Computed values

Formula, Symmetry, System, observed, Functional, Remark, Result
Cs4PbCTe, "R3m, #160", -, -, HSEsol, -, calculated smallest direct gap 1.792 eV
Cd2SSe, "Pmn2_1, #31", +3.6% shear strain between [100] and [010], -, PBE0, -, calculated band gap 2.39 eV
HfS2, "Pa-3, #205", -, -, PBE+D3(BJ), -, volume 20.3 Å³ per atom
SiAsCl, "Ima2, #46", at 1 GPa, -, PBE+D3(BJ), -, calculated smallest direct gap 0.979 eV
B2 RuAl, Pm-3m, -0.75% biaxial strain in the (111) plane, -, PET-MAD-S 1.6 (machine-learned potential), -, "energy relative to the unstrained cell 1.943 meV/atom; mean in-plane stress, positive in tension -3.152 GPa"
HfZrO4, "Pc, #7", -1.6% biaxial strain in the (001) plane, -, r²SCAN, -, lattice constant a 4.986 Å; lattice constant b 4.963 Å; lattice constant c 5.310 Å; density 8.434 g/cm³; mean distance to the nearest neighbour 2.047 Å; shortest distance from O to its first shell of neighbours 2.014 Å
AuTe2Cl, Cmcm, -, volume = 26.16 Å³/atom (diffraction), PET-OMat-S (machine-learned potential), -, volume 28.4 Å³ per atom
Bi3SbTe6, "R-3m, #166", -, -, PBEsol+D3, doubtful: it includes the strain energy of another functional's geometry, formation energy -0.21 eV per atom
MgSO4, Cmcm, -0.75% uniaxial strain along [010], -, SCAN, -, hole mass (harmonic mean over directions) 2.093 m_e
PtPdGeSi, P21/m, -1% biaxial strain in the (100) plane, -, r²SCAN, -, lattice constant a 5.720 Å; lattice constant b 3.570 Å; lattice constant c 6.080 Å; density 10.76 g/cm³; mean distance to the nearest neighbour 2.449 Å; shortest distance from Si to its first shell of neighbours 2.413 Å
beta-TaNO, "P2_1/c, #14", -, "smallest direct gap = 2.67 eV (powder, optical)", HSE06@PBE, -, calculated smallest direct gap 3.530 eV
KLaHf2O6, "Amm2, #38", -, -, WC, doubtful, hole mass (harmonic mean over directions) 1.380 m_e
InAl2Bi3, "P3m1, #156", -, -, GGA-PBEsol, -, lattice constant a 4.582 Å; lattice constant c 11.20 Å; density 6.488 g/cm³; mean distance to the nearest neighbour 2.772 Å
K3As, "Fm-3m, #225", +2% biaxial strain in the (110) plane, unstrained K3As (P63/mmc): volume = 36.99 Å³/atom (diffraction), GGA-PBEsol, -, volume 33.4 Å³ per atom
Cs2Rb2NI, "Pm, #6", -, -, GGA-PBEsol, -, formation energy -0.21 eV per atom
ZrSi, "Fm-3m, #225", -, -, rSCAN, -, density of states within about 0.2 eV of the Fermi level 0.222 states/eV per atom; mean Fermi velocity 4.639 10⁵ m/s
inverse perovskite La3InN, -, -1% biaxial strain in the (001) plane, -, optB88-vdW, without LO-TO splitting, highest zone-center phonon 276 cm⁻¹
LiBr, -, 2D sheet, -, PET-OMat-S (machine-learned potential), -, lowest optical phonon at the zone centre (negative if imaginary) 63.18 cm⁻¹
GaS, "P6_3mc, #186", -, -, PBE+D3(BJ), doubtful, electron effective mass 0.48 electron masses
TaVO5, "Pmn2_1, #31", -, -, DFT-LDA, -, hole mass (harmonic mean over directions) 2.279 m_e
Ba3RhNbO7, "I4mm, #107", -1.2% biaxial strain in the (100) plane, -, WC, doubtful, density of states within about 0.4 eV of the Fermi level 0.230 states/eV per atom
Fe2PtNi5, "Pmmm, #47", -3.6% biaxial strain in the (100) plane, -, GGA-PBEsol, -, calculated band gap 0.00 eV
SnO2, "P6_322, #182", -, SnO2 (P42/mnm): band gap = 3.5 eV (n-type electrode), SCAN, -, calculated band gap 2.64 eV
SrNiMn3O8, "R-3m, #166", -, -, PBE+U, -, largest spin moment on one atom 3.190 μB
Ag6ZnSi, Pmm2, +1.5% biaxial strain in the (001) plane, -, r²SCAN, -, "density of states within about 0.2 eV of the Fermi level 0.233 states/eV per atom; energy relative to the unstrained cell 3.393 meV/atom; mean in-plane stress, positive in tension 2.145 GPa"
LaBiAl2O6, "I-42m, #121", "+1.5% uniaxial strain along [100], other dimensions held", -, r²SCAN, -, electron effective mass 0.32 electron masses
VC, "P-6m2, #187", -, -, MACE-MPA-0 (machine-learned potential), without LO-TO splitting, highest zone-center phonon 502 cm⁻¹
Cs2RbI3, "I4/mmm, #139", "+3% uniaxial strain along [001], other dimensions held", -, MACE-MPA-0+D3(BJ) (machine-learned potential), -, lowest optical phonon at the zone centre (negative if imaginary) 17.47 cm⁻¹
PdPt2, "Immm, #71", -, -, GGA-PBEsol, -, density 18.55 g/cm³; mean distance to the nearest neighbour 2.753 Å; lattice constant a 2.753 Å; lattice constant b 3.907 Å; lattice constant c 8.268 Å; mean distance from the Pt site to its 12 nearest neighbours 2.757 Å
HfO2, C2/m, -, HfO2 (phase not stated): formation enthalpy = -271.5 kcal/mol (298 K), GGA-PBE, -, formation energy -3.50 eV per atom
Na3H6PO7, "R3, #146", -, -, MACE-MPA-0 (machine-learned potential), -, lowest optical phonon at the zone centre (negative if imaginary) 107.3 cm⁻¹
2H-Au, -, +1.8% shear strain between [1-100] and [0001], -, GGA-PBE, -, density of states within about 0.2 eV of the Fermi level 0.310 states/eV per atom; mean Fermi velocity 12.76 10⁵ m/s; energy relative to the unstrained cell 0.450 meV/atom; shear stress 0.450 GPa